DFT results

As measured, unstrained La2CuO4 (Cmce) has a density of 7.03 g/cm³ (single crystal, annealed in N2). As measured, unstrained La2CuO4 (K2NiF4 type, I4/mmm) has a = 3.77, c = 13.25 Å. DFT-PBEsol predicts that T-La2CuO4 (I4/mmm) (+1.2% biaxial strain in the (110) plane) has a lattice constant a of 3.759 Å, a lattice constant c of 13.21 Å, a density of 7.218 g/cm³, a mean distance to the nearest neighbour of 2.135 Å, a shortest distance from Cu to its first shell of neighbours of 1.879 Å and a longest distance from Cu to its first shell of neighbours of 1.879 Å.
DFT-PBEsol predicts that SnSi11 (P-4m2) (+2% biaxial strain in the (001) plane) has a lattice constant a of 3.984 Å, a lattice constant c of 16.31 Å, a density of 2.743 g/cm³, a mean distance to the nearest neighbour of 2.398 Å, a shortest distance from Si to its first shell of neighbours of 2.378 Å and a longest distance from Si to its first shell of neighbours of 2.548 Å.
DFT-PBEsol predicts that RuCoNiSi6 (Imm2) has a lattice constant a of 3.787 Å, a lattice constant b of 5.529 Å, a lattice constant c of 11.49 Å, a density of 5.348 g/cm³ and a mean distance to the nearest neighbour of 2.318 Å.
DFT-PBE predicts that ordered Ge1.5Si1.5N4 (C2) (-1.2% biaxial strain in the (010) plane) has a lattice constant a of 9.322 Å, a lattice constant b of 6.770 Å, a lattice constant c of 6.541 Å, a density of 4.667 g/cm³, a mean distance to the nearest neighbour of 1.766 Å and a shortest distance from Ge to its first shell of neighbours of 1.842 Å.
DFT-PBEsol gives ZrSiC2 (P63mc) (+1.2% biaxial strain in the (0001) plane) a lattice constant a of 3.325 Å, a lattice constant c of 11.14 Å, a density of 4.461 g/cm³, a mean distance to the nearest neighbour of 1.979 Å, a shortest distance from Si to its first shell of neighbours of 1.900 Å and a longest distance from Si to its first shell of neighbours of 1.999 Å.
DFT-PBEsol gives TiV3Co4Si4 (Pm) a lattice constant a of 5.929 Å, a lattice constant b of 3.557 Å, a lattice constant c of 6.773 Å, a density of 6.379 g/cm³, a mean distance to the nearest neighbour of 2.322 Å and a β of the conventional cell of 90.37 °.
DFT-PBEsol gives Ge2SbAuTe5 (P3m1) a lattice constant a of 4.172 Å, a lattice constant c of 15.78 Å, a density of 7.695 g/cm³ and a mean distance to the nearest neighbour of 2.900 Å.
DFT-PBE gives ordered Ge0.75Si0.25O2 (C2) (+2% uniaxial strain along [100]) a lattice constant a of 7.348 Å, a lattice constant b of 7.156 Å, a lattice constant c of 7.182 Å, a density of 3.289 g/cm³, a mean distance to the nearest neighbour of 1.709 Å and a shortest distance from O to its first shell of neighbours of 1.635 Å.
DFT-r2SCAN predicts that Sn2Si3C4Ge (Cm) (+1% biaxial strain in the (001) plane) has a lattice constant a of 5.986 Å, a lattice constant b of 3.461 Å, a lattice constant c of 14.38 Å, a density of 4.980 g/cm³, a mean distance to the nearest neighbour of 2.020 Å and a strain normal to the (001) plane of -0.351 %.
r²SCAN+D3(BJ) gives As2AlB3N6 (P3m1) (at 1 GPa) a lattice constant a of 2.643 Å, a lattice constant c of 20.73 Å, a density of 3.883 g/cm³, a mean distance to the nearest neighbour of 1.753 Å, a shortest distance from B to its first shell of neighbours of 1.526 Å and a longest distance from B to its first shell of neighbours of 1.526 Å.
DFT-r2SCAN gives GaAlAsBi (I212121) (-2% biaxial strain in the (001) plane) a lattice constant a of 5.897 Å, a lattice constant b of 5.902 Å, a lattice constant c of 12.15 Å, a density of 5.977 g/cm³, a mean distance to the nearest neighbour of 2.525 Å and a shortest distance from Al to its first shell of neighbours of 2.463 Å.
DFT-PBEsol predicts that CuZrWO6 (P42nm) has a lattice constant a of 4.772 Å, a lattice constant c of 9.121 Å, a density of 6.950 g/cm³ and a mean distance to the nearest neighbour of 1.953 Å.
As measured, MgGeO3 (R-3) has a = 4.932, c = 13.723 Å (ilmenite, 40 K, X-ray powder diffraction) and a density of 4.97 g/cm³ (ilmenite). DFT-PBEsol predicts that MgGeO3 ilmenite has a lattice constant a of 4.962 Å, a lattice constant c of 13.76 Å, a density of 4.923 g/cm³, a mean distance to the nearest neighbour of 1.902 Å, a shortest distance from Ge to its first shell of neighbours of 1.872 Å and a longest distance from Ge to its first shell of neighbours of 1.959 Å.
DFT-PBE predicts that GeSi6C6Sn (R3m) has a lattice constant a of 3.225 Å, a lattice constant c of 58.06 Å, a density of 4.114 g/cm³, a mean distance to the nearest neighbour of 1.944 Å, a shortest distance from Si to its first shell of neighbours of 1.845 Å and a longest distance from Si to its first shell of neighbours of 1.959 Å.
PBE+D3(BJ) predicts that VSnSe4 (P-3m1) (-2% uniaxial strain along [11-20]) has a lattice constant a of 3.648 Å, a lattice constant c of 23.47 Å, a density of 6.043 g/cm³, a mean distance to the nearest neighbour of 2.600 Å, a shortest distance from V to its first shell of neighbours of 2.526 Å and a longest distance from V to its first shell of neighbours of 2.559 Å.
DFT-PBE gives LaY2LuO6 (P3m1) (+1.5% uniaxial strain along [0001]) a lattice constant a of 3.704 Å, a lattice constant c of 12.03 Å, a density of 6.826 g/cm³, a mean distance to the nearest neighbour of 2.303 Å, a shortest distance from La to its first shell of neighbours of 2.286 Å and a longest distance from La to its first shell of neighbours of 2.667 Å.
DFT-PBE predicts that Co6HfZr2Si6 (C2/m) (+0.75% uniaxial strain along [100]) has a lattice constant a of 10.42 Å, a lattice constant b of 3.729 Å, a lattice constant c of 11.20 Å, a density of 7.230 g/cm³, a mean distance to the nearest neighbour of 2.368 Å and a shortest distance from Si to its first shell of neighbours of 2.236 Å.
DFT-PBE gives HoNiAl4 (Cmcm) a lattice constant a of 4.053 Å, a lattice constant b of 15.34 Å and a lattice constant c of 6.629 Å.
DFT-PBEsol gives Ba4P2FCl (C2/m) (+1% biaxial strain in the (010) plane) a lattice constant a of 14.50 Å, a lattice constant b of 4.511 Å, a lattice constant c of 7.966 Å, a density of 4.315 g/cm³, a mean distance to the nearest neighbour of 3.141 Å and a shortest distance from Ba to its first shell of neighbours of 3.122 Å.
DFT-PBEsol gives ScInAlN3 (P3m1) (-0.5% biaxial strain in the (0001) plane) a lattice constant a of 3.106 Å, a lattice constant c of 7.629 Å, a density of 5.959 g/cm³, a mean distance to the nearest neighbour of 2.165 Å, a shortest distance from N to its first shell of neighbours of 2.101 Å and a longest distance from N to its first shell of neighbours of 2.303 Å.
PBE+D3(BJ) gives In3GaSe3S (P3m1) (-1.5% biaxial strain in the (0001) plane) a lattice constant a of 3.867 Å, a lattice constant c of 16.60 Å, a density of 5.279 g/cm³, a mean distance to the nearest neighbour of 2.572 Å, a shortest distance from S to its first shell of neighbours of 2.531 Å and a longest distance from S to its first shell of neighbours of 2.531 Å.
PBE+D3(BJ) predicts that WSSe (Cm) (-1.6% biaxial strain in the (100) plane) has a lattice constant a of 25.75 Å, a lattice constant b of 3.165 Å, a lattice constant c of 5.476 Å, a density of 8.982 g/cm³, a mean distance to the nearest neighbour of 2.440 Å and a shortest distance from S to its first shell of neighbours of 2.392 Å.
DFT-r2SCAN gives CoAu2CuSn4 (P2/m) (-0.75% uniaxial strain along [001]) a lattice constant a of 5.314 Å, a lattice constant b of 4.183 Å, a lattice constant c of 7.140 Å, a density of 10.37 g/cm³, a mean distance to the nearest neighbour of 2.627 Å and a shortest distance from Co to its first shell of neighbours of 2.599 Å.
DFT-PBE gives Li6F5Br (P2/m) (at 4 GPa) a lattice constant a of 5.821 Å, a lattice constant b of 3.006 Å, a lattice constant c of 7.119 Å, a density of 2.898 g/cm³, a mean distance to the nearest neighbour of 1.989 Å and a shortest distance from Li to its first shell of neighbours of 1.848 Å.
In experiments on PtSb (P63/mmc), a = 4.138, c = 5.471 Å (NiAs type). DFT-r2SCAN gives NiAs-type PtSb (P63/mmc) a lattice constant a of 4.176 Å, a lattice constant c of 5.532 Å, a density of 12.60 g/cm³, a mean distance to the nearest neighbour of 2.773 Å, a shortest distance from Sb to its first shell of neighbours of 2.779 Å and a longest distance from Sb to its first shell of neighbours of 2.779 Å.
DFT-PBEsol predicts that TiBiFe2O6 (R3) has a lattice constant a of 5.280 Å, a lattice constant c of 14.08 Å, a density of 6.807 g/cm³ and a mean distance to the nearest neighbour of 1.991 Å.
DFT-PBE predicts that CuSnZn2O4 (C2/m) (-0.75% biaxial strain in the (001) plane) has a lattice constant a of 11.66 Å, a lattice constant b of 3.275 Å, a lattice constant c of 6.305 Å, a density of 5.938 g/cm³, a mean distance to the nearest neighbour of 1.956 Å and a shortest distance from Sn to its first shell of neighbours of 2.124 Å.
As measured, unstrained MoN (hexagonal, N superlattice, P63mc) has a = 5.725, c = 5.608 Å. As measured, unstrained MoN (phase not stated) has a density of 9180 kg/m³, or 9.18 g/cm³. DFT-PBE gives δ-MoN (P63mc) (-2% uniaxial strain along [0001]) a lattice constant a of 5.784 Å, a lattice constant c of 5.559 Å, a density of 9.069 g/cm³, a mean distance to the nearest neighbour of 2.142 Å, a shortest distance from Mo to its first shell of neighbours of 2.130 Å and a longest distance from Mo to its first shell of neighbours of 2.211 Å.
DFT-PBEsol predicts that GeBiSbTe4 (C2/m) has a lattice constant a of 26.45 Å, a lattice constant b of 4.258 Å, a lattice constant c of 7.396 Å, a density of 7.322 g/cm³, a mean distance to the nearest neighbour of 2.985 Å and a β of the conventional cell of 95.51 °.
DFT-PBEsol gives LaCu2AlO4 (C2/m) (at 10 GPa) a lattice constant a of 11.21 Å, a lattice constant b of 3.124 Å, a lattice constant c of 5.831 Å, a density of 5.851 g/cm³, a mean distance to the nearest neighbour of 1.863 Å and a shortest distance from Al to its first shell of neighbours of 1.843 Å.
DFT-PBE gives FeRh3Pb5 (Fmmm) a lattice constant a of 5.722 Å, a lattice constant b of 10.03 Å and a lattice constant c of 27.29 Å.
Experimentally, Mn3TeO6 (R-3) has a = 8.852, c = 10.65 Å (5 K, neutron powder diffraction) and a density of 5.31 g/cm³ (Mg3TeO6 type, X-ray density). DFT-r2SCAN predicts that Mn3TeO6 (R-3) (remark: not the ground state) has a lattice constant a of 8.864 Å, a lattice constant c of 10.67 Å, a density of 5.332 g/cm³, a mean distance to the nearest neighbour of 1.983 Å, a shortest distance from Mn to its first shell of neighbours of 2.099 Å and a longest distance from Mn to its first shell of neighbours of 2.380 Å.